Computed values

orthorhombic Bi₃O₃SBr (No. 31) by HSE06 hybrid DFT -> theoretical band gap 1.72 eV
spinel Sc₂ZnS₄ by HSE06 hybrid DFT -> theoretical band gap 1.57 eV; vs expt.: optical gap 2.1 eV (at 300 K, by optical measurement)
CsLaSiS4 (Pnma) by HSE06 hybrid DFT -> theoretical band gap 3.79 eV
ErFe2B2 (I4/mmm) by GGA-PBEsol (remark: 4f levels left out) -> theoretical band gap 0.00 eV
Mg2In (Cmcm) by r2SCAN meta-GGA -> theoretical band gap 0.00 eV; vs expt.: Mg2In (P-62m): band gap 0 eV (a metal, no gap)
monoclinic BiNaK₂Br₆ (No. 14) by r2SCAN meta-GGA -> theoretical band gap 3.80 eV
SbOBr (P4/nmm) by HSE06 hybrid DFT -> theoretical band gap 2.29 eV
rhombohedral CuSr₂O₂Br (No. 166) by HSE06 hybrid DFT -> theoretical band gap 4.20 eV
monoclinic bismuth bromide (No. 12) by optB86b-vdW -> theoretical band gap 2.63 eV
KAs4O6I (P6/mmm) by HSE06 hybrid DFT -> theoretical band gap 3.63 eV
orthorhombic Pt₅Ba₄Cs (No. 63) by GGA-PBE -> theoretical band gap 0.00 eV
rhombohedral BiTlCl₆ (No. 146) by HSE06 hybrid DFT -> theoretical band gap 3.06 eV